Simulation summary

| Crystal | Symmetry | System | Functional | Remark | Result | experimental value |
|---|---|---|---|---|---|---|
| rutile NbO2 | P42/mnm | - | DFT-PBEsol | - | volume 11.7 Å³/atom | NbO2 (I41/a): volume 11.59 Å³/atom (diffraction) |
| KAsN₂ | Fd-3m, cubic | - | DFT-PBEsol | - | onset of strong absorption (10 per μm) 2.656 eV; reflectance at 589 nm 18.43 %; refractive index at 589 nm 2.488; extinction coefficient at 589 nm 0.189; refractive index at 193 nm 2.181; extinction coefficient at 193 nm 0.850 | - |
| NiMn2TiO6 | R3 | - | DFT-HSE06 | doubtful | electron effective mass 4.79 m_e | - |
| Ga3BP4 | Amm2 | - | DFT-PBEsol | - | formation energy -0.25 eV/atom | - |
| C₆H₈N₃O₅Re | P-1, triclinic | - | rVV10 | - | bulk modulus 15 GPa | - |
| InRhCe | P-62m, hexagonal | (0001) biaxial strain, ε = -1.5% | PET-OMat-S (machine-learned potential) | - | volume 21.9 Å³/atom | - |
| K5LiSbAs | R3m | - | DFT-r2SCAN | doubtful | hole mass (harmonic mean over directions) 1.397 m_e | - |
| cadmium tin phosphide (CdSnP₂) | P-4m2, tetragonal | - | mTASK | - | onset of strong absorption (10 per μm) 2.084 eV; reflectance at 589 nm 28.30 %; refractive index at 589 nm 3.191; extinction coefficient at 589 nm 0.489; refractive index at 193 nm 2.081; extinction coefficient at 193 nm 2.193 | CdSnP2 (chalcopyrite, I-42d): refractive index 3.1 (at 1600 nm) |
| ScAuGa | Imm2 | - | PET-OMAD-S (machine-learned potential) | - | volume 17.8 Å³/atom | - |
| C₁₂H₁₂Cl₄AuN₂ | P-1, triclinic | under an applied pressure of 1 GPa | rVV10 | - | density of states within about 0.4 eV of the Fermi level 0.102 states/eV per atom | - |
| PbNiTi | F-43m, cubic | in the unit cell of TiPtPb | DFT (LDA) | - | magnetic moment 0.00 μB/atom | - |
| NiMo₃Zr₂ | R-3m, rhombohedral | - | EAM (force field) | doubtful: it relaxed to a cell whose proportions differ from the given one's by over 8% | bulk modulus 190 GPa | - |
| Cu₂Cr₄CN | Pmm2, orthorhombic | uniaxial strain ∥ [001]: -1.5% | DFT-r2SCAN | doubtful | density of states within about 0.2 eV of the Fermi level 0.703 states/eV per atom; spin polarisation near the Fermi level -17.40 %; largest spin moment on one atom 2.310 μB | - |
| Mo₂W₂Se₃Te₅ | P3m1, trigonal | (0001) biaxial strain, ε = -4.5% | HSE06@PBE | - | computed band gap 0.87 eV | - |
| C₁₈H₁₀Cl₂P₂ | P2₁/c, monoclinic | - | rVV10 | - | electron effective mass 2.83 m_e | - |
| NiAuPt₄Co₂ | P4mm, tetragonal | - | DFT-r2SCAN | - | formation energy -0.10 eV/atom | - |
| Ag₃Dy₃Si₂Ge | P-62m, hexagonal | - | DFT-HSE06 | - | computed band gap 0.00 eV | - |
| Y4FeRuCo2 | Pm | -0.75% biaxial strain in the (010) plane | PBEsol+DMFT | - | largest lasting moment of a d shell in the paramagnet 0.948 μB; largest instantaneous moment of a d shell 1.988 μB; mass enhancement of the quasiparticles 1.693 | - |
| Lu5TiZn6 | Immm | - | DFT-HSE06 | - | volume 20.7 Å³/atom | - |
| RuLaCa₂O₆ | C2/m, monoclinic | - | DFT-PBEsol | - | magnetic moment 0.30 μB/atom | - |
| Nb₃TaAs₂P₂ | Cm, monoclinic | (001) biaxial strain, ε = +0.75% | DFT-PBEsol | - | energy relative to the unstrained cell 1.392 meV/atom; mean in-plane stress, positive in tension 2.018 GPa | - |
| MoRu2B4 | Immm | on the lattice of MoFe2B4 | DFT (LDA) | - | density of states within about 0.2 eV of the Fermi level 0.492 states/eV per atom | - |
| ZrCaK₂Se₄ | P2/m, monoclinic | - | optPBE-vdW | - | volume 28.5 Å³/atom | - |
| NiC₂N₂SeS | Cm, monoclinic | parallel spin alignment | PBEsol+SOC | - | magnetic moment 0.29 μB/atom | - |